Computed values

Formula  Space group  Case  lab value  Method  Remark  Result
rocksalt SnP  Fm-3m, No. 225  -  -  PET-MAD-S 1.6 (machine-learned potential)  without LO-TO splitting  highest Γ-point phonon frequency 70 cm^-1
Sc4InN5  Immm  +0.8% biaxial strain in the (010) plane  -  GGA-PBE  -  maximum first-shell bond length around scandium 2.306 angstrom; (010) out-of-plane strain -0.529 %
Ti3CN2  C2/m, No. 12  Immm ordering  -  GFN1-xTB (tight binding)  -  E − E(C2/c ordering) 1.097 meV/atom
KLaNbRuO6  F-43m, No. 216  -3% [111] uniaxial strain  -  r²SCAN  doubtful  average DOS within approximately ±0.2 eV of the Fermi level 0.262 states/eV per atom; spin polarisation of the electronic states near the Fermi level -99.51 %; largest local magnetic moment (spin contribution) 0.806 μ_B
Mn2Fe3Ni3  Pmm2  -  -  PET-OMat-S (machine-learned potential)  -  Hill shear modulus 85.24 GPa; E_Hill 199.9 GPa; polycrystalline Poisson's ratio ν (Hill average) 0.172; longitudinal wave speed cL in a polycrystal 5.033 km/s; speed of sound (shear waves, polycrystal) 3.167 km/s; Debye temperature (elastic) 465.6 K
Ga2InPAs2  I-4m2, No. 119  -  -  WC  -  effective mass of electrons 0.03 m_e
α-SnS  Pnma  -  volume 24.54 Å³/atom (diffraction)  rVV10  -  mean atomic volume 26 A^3/atom
D022 NbAl3  I4/mmm, No. 139  (001)-plane biaxial strain: +1.5%  -  GGA-PBEsol  -  (001) out-of-plane strain -0.539 %